Calculated properties

monoclinic SrY2Ag2Al7 (space group #12), neutral V_Ag, 36-atom host supercell, chemical potentials taken from the elemental phases by SevenNet-l3i5 (machine-learned potential) → E_f 0.90 eV
tetragonal WRhPtNi (space group #119), (100) face, t_film = 3.8 Å by r2SCAN meta-GGA → E_surf 2.71 J/m²
monoclinic BiSb3Te6 (space group #11), (010) face, t_film = 8.5 Å by rMS-RPBEl → CBM depth below vacuum 4.13 eV
tetragonal Co3Ga (space group #139), (100) face, t_film = 7.2 Å by MGGAC → net magnetization 1.30 μB/atom
monoclinic ordered Sn0.5Ge0.5Bi2Te4 (space group #8), freestanding sheet, 1L nanosheet by MACE-MPA-0+D3(BJ) (machine-learned potential) → cleavage energy E_cl 0.47 J/m²
tetragonal Cr4Al (space group #87), (110) face, t_film = 4.5 Å by DFT (PBEsol) (remark: doubtful) → net magnetization 0.18 μB/atom
Ga2SSe2 (space group Cm), (010) surface, 9.4 Å film by DFT-LDA → ionization potential (IP) 5.66 eV
monoclinic HfAu6In (space group #12), neutral Au_In, simulation box of 32 atoms by HSE06 hybrid DFT → DOS near E_F (about ±0.4 eV) 0.239 states/eV per atom
Ag2SiSe3 (space group Cmc21), (100) surface, 12.0 Å film by HSE06 hybrid DFT → CBM depth below vacuum 3.86 eV
cubic Mg3Ga (space group #221), (111) face, t_film = 12.5 Å by DFT (PBEsol) → work function Φ 3.79 eV
tetragonal Ba2RuN2 (space group #139), La_Ba, 1 of 10 replaced by WC (remark: doubtful: it includes the strain energy of another functional's geometry) → substitutional energy -0.66 eV
Y2Sc4Sn3O2 (space group I4/mmm), As substituting for Sn (8-fold site), 1 in 9 by MACE-MPA-0 (machine-learned potential) → substitutional energy -1.20 eV
monoclinic Sr2SnSbP (space group #8) by SOGGA11-X → computed band-gap energy 1.90 eV
MoCr4 (space group I4/m), neutral Cr vacancy, 25-atom cell, Mo-rich by DFT-LDA (remark: doubtful: it includes the strain energy of another functional's geometry) → E_f 3.09 eV
L10 VRh by WC (remark: doubtful: it includes the strain energy of another functional's geometry) → formation energy from the elements -0.38 eV atom⁻¹
4H-SiC (space group P63mc), neutral Ag interstitial, 72-atom cell by r²SCAN+rVV10 → computed maximum gap around the Fermi energy 2.395 eV, computed ε(lowest unoccupied) − ε(highest occupied) 0.000 eV [experiment: undoped SiC (4H, P63mc): band gap = 3.2 eV (scanning tunnelling spectroscopy)]
tetragonal Mn4Ir2Co4CuAuAl4 (space group #121) by TASK → DOS near E_F (about ±0.4 eV) 0.323 states/eV per atom, spin polarization around the Fermi energy 10.52 %, maximum local spin moment 3.821 μB
orthorhombic ordered Hg0.6Zn0.4Se0.2Te0.8 (space group #44), (010) face, t_film = 6.6 Å by DFT-LDA → ionization potential (IP) 5.11 eV
rhombohedral FrICl2 (space group #166) by PET-MAD-S 1.6+D3(BJ) (machine-learned potential) → average volume per atom 34.4 Å^3/atom
monoclinic Sc3Zn4Al2 (space group #12) by HSE06 hybrid DFT (remark: doubtful: it includes the strain energy of another functional's geometry) → formation energy from the elements -0.44 eV atom⁻¹
monoclinic BaMoO4 (space group #11) by r2SCAN meta-GGA → formation energy from the elements -2.71 eV atom⁻¹ [experiment: BaMoO4 (I41/a): formation enthalpy = -1507.5 kJ/mol (298 K)]
orthorhombic InTaO4 (space group #65), (100) face, t_film = 6.8 Å by HISS → ionization potential (IP) 9.07 eV
tetragonal Hf3NbCo2 (space group #123) by HSE06 hybrid DFT → computed band-gap energy 0.00 eV
β-PbO2 (space group P42/mnm), Lu substituting for Pb, 12.5% Lu by DFT-LDA (remark: doubtful) → total spin magnetic moment of the cell 0.287 μB, maximum local spin moment 0.064 μB
orthorhombic Mg3V2O8 (space group #64), Sn_V, 1 of 4 replaced by r²SCAN+rVV10 → substitutional energy 6.03 eV
tetragonal CuInSn (space group #129), (100) face, t_film = 9.0 Å by DFT (PBEsol) (remark: doubtful) → DOS near E_F (about ±0.2 eV) 0.341 states/eV per atom
TiTaO4 (space group P2/c), (001) surface, 7.5 Å film by HSE06 hybrid DFT → ionization potential (IP) 4.93 eV
tetragonal NbRuPt2 (space group #123) by PBEsol+SOC → DOS near E_F (about ±0.4 eV) 0.590 states/eV per atom
tetragonal La2Ir4NiGe3 (space group #115), In_Ir (site 1 of 3), 1 of 12 replaced by r2SCAN meta-GGA → a-axis lattice constant 4.212 Å, lattice parameter c 10.49 Å, average bond length at the dopant site (4 nearest neighbors) 2.695 Å, atomic volume change ΔΩ/Ω_0 1.710 %
tetragonal BeH2 (space group #122), neutral F_i, simulation box of 48 atoms by r2SCAN meta-GGA → largest host-atom relaxation distance 2.587 Å
hexagonal Nb4GeC2Sb (space group #187), Si_Ge, 1 of 4 replaced by HSE06 hybrid DFT → substitutional energy 0.01 eV
Al6P5Sb (space group C2) by HISS → computed band-gap energy 2.08 eV